1. P (Immm), at 4 gigapascals: HSE06+D3(BJ) V/N 13 A^3/atom [measured: P (Cmce) at ambient pressure: volume 19.03 Å³/atom (293 K, diffraction)]
2. Li2MgSn (F-43m): AM05 V/N 19 A^3/atom